DFT results

1. CoMgTe3 (P2_1, no. 4): r2SCAN+rVV10 (remark: the magnetic order is undecided) net magnetic moment 0.2 μB per atom
2. tetragonal V2FeO4: DFT-r2SCAN net magnetic moment 0.0 μB per atom [expt.: V2FeO4 (spinel, Fd-3m): saturation moment per atom 0.279 μB]
3. NbO(PO4) (I-4m2): DFT-r2SCAN net magnetic moment 0.0 μB per atom
4. OsRuHf4Ba4K2O18 (P2/m, no. 10): DFT-r2SCAN volume 14 Å³ per atom
5. C2SO4F4 (20-1) (P2_1/c, no. 14): r2SCAN+rVV10 surface energy 0.1 J/m²
6. Bi2O3 (bismuth(III) oxide) (Cmce, no. 64): the learned potential PET-MAD, at its own relaxed structure and not DFT's volume in a learned potential, at its own relaxed structure 17.30 Å³ per atom, formation energy in a learned potential, at its own relaxed structures -1.226 eV per atom, energy above rivals in a learned potential, at its own relaxed structures 57 meV per atom [expt.: Bi2O3 (P-421c): volume 16.88 Å³/atom (diffraction); Bi2O3 (monoclinic, P21/c): formation enthalpy -574 kJ/mol (298 K)]
7. RhCoMnSi (211) (F-43m, no. 216): DFT-r2SCAN surface energy 2.3 J/m²
8. ZnCo2Tc (I4/mmm, no. 139): DFT-PBEsol bulk modulus 245 GPa